crystal	symmetry	system	method	remark	highest Γ-point phonon frequency [cm⁻¹]	expt.
SrTi2Ir3	P4/mmm	-	HSE06	without LO-TO splitting	356	-
monoclinic Mg$_{2}$NiN$_{2}$	C2/m, No. 12	biaxially strained by +1.5% in the (001) plane	PBEsol	without LO-TO splitting	716	-
MgMoN2	P63mc	-	r2SCAN	without LO-TO splitting	877	-
LiBeBi	P63mc	-	PBEsol	without LO-TO splitting	428	-
tetragonal TaPd$_{2}$Ni	P4/mmm, No. 123	biaxially strained by -1.2% in the (001) plane	EAM (force field)	doubtful: it relaxed to a cell whose proportions differ from the given one's by over 8%; without LO-TO splitting	244	-
FeB-type ZrGe	-	-	HSE06	without LO-TO splitting	266	-
rhombohedral In$_{4}$AlN$_{4}$Sb	R3m, No. 160	-	PBEsol	without LO-TO splitting	719	-
orthorhombic In$_{4}$AlN$_{4}$As	Imm2, No. 44	-	r2SCAN	without LO-TO splitting	560	-
tetragonal LaCoAl$_{6}$	P4/mmm, No. 123	-	PBEsol	without LO-TO splitting	424	-
cubic RuRhCdSn	F-43m, No. 216	-	rev-vdW-DF2	without LO-TO splitting	192	-
tetragonal Ag$_{2}$MgGeTe$_{4}$	I-4, No. 82	-	r2SCAN	without LO-TO splitting	249	-
monoclinic In$_{2}$TeS$_{4}$	C2/m, No. 12	-	rVV10	without LO-TO splitting	326	-
tetragonal BaInAl	I4/mmm, No. 139	-	HSE06	without LO-TO splitting	206	-
monoclinic La$_{2}$Fe$_{2}$Al$_{2}$C	C2/m, No. 12	-	r2SCAN	without LO-TO splitting	831	-
monoclinic As2Se3	P21/c	-2% uniaxial strain along [001]	MACE-MPA-0+D3(BJ) (machine-learned potential)	doubtful: it relaxed to a cell whose proportions differ from the given one's by over 8%; without LO-TO splitting	254	-
tetragonal ordered Cs$_{0.5}$Na$_{0.5}$MgAs	P4mm, No. 99	-	MACE-MPA-0 (machine-learned potential)	without LO-TO splitting	270	-
cubic Ta$_{2}$CrFe	Fm-3m, No. 225	-	PBEsol	without LO-TO splitting	291	-
rhombohedral Ti$_{2}$PdAl$_{3}$	R-3m, No. 166	fixed Zr$_{2}$PdAl$_{3}$ cell	r2SCAN	without LO-TO splitting	453	-
orthorhombic LaRhPdAu	Pmmm, No. 47	-	PBEsol	without LO-TO splitting	165	-
L12 Ni$_{3}$Sn	-	ε = +1.6% along [001], all other strain components zero	HISS	without LO-TO splitting	256	-
CoGe	P6/mmm	-	MACE-MPA-0 (machine-learned potential)	without LO-TO splitting	323	-
Ba2SH2	P-3m1	-	r2SCAN	without LO-TO splitting	756	-
VCo2Al	Fm-3m	-	SevenNet-0 (machine-learned potential)	without LO-TO splitting	264	-
monoclinic Ba$_{4}$SbICl$_{4}$	Cm, No. 8	+0.5% [010] uniaxial strain	r2SCAN	without LO-TO splitting	187	-
orthorhombic ZnV$_{2}$O$_{6}$	Amm2, No. 38	biaxially strained by +1% in the (001) plane	r2SCAN	without LO-TO splitting	1078	unstrained ZnV2O6 (C2/m): highest zone-centre phonon = 914 cm⁻¹ (powder, Raman)
Ba4PtP	P2/m	-1% biaxial strain in the (010) plane	r2SCAN	without LO-TO splitting	210	-
monoclinic MgH$_{4}$O$_{2}$I$_{2}$	C2/m, No. 12	-	PBEsol	without LO-TO splitting	3372	-
PbSnTe2	R3m	-1.2% uniaxial strain along [1-100]	HSE06	without LO-TO splitting	141	unstrained Pb0.5Sn0.5Te (alloy, cubic rocksalt, Fm-3m): highest zone-centre phonon = 41.13 cm⁻¹ (300 K, inelastic neutron scattering)
trigonal MgPb$_{2}$S$_{3}$	P3m1, No. 156	-	HSE06	without LO-TO splitting	368	-
hexagonal Rn	P6$_{3}$/mmc, No. 194	at 3 gigapascals	r²SCAN+D3(BJ)	without LO-TO splitting	69	-
V2O5	P-1	+1% uniaxial strain along [100]	HSE06+D3(BJ)	without LO-TO splitting	1103	unstrained V2O5 (Pmmn): highest zone-centre phonon = 992 cm⁻¹ (Raman spectroscopy)
orthorhombic CSi$_{5}$	Imm2, No. 44	-	PET-OMAD-S (machine-learned potential)	without LO-TO splitting	737	-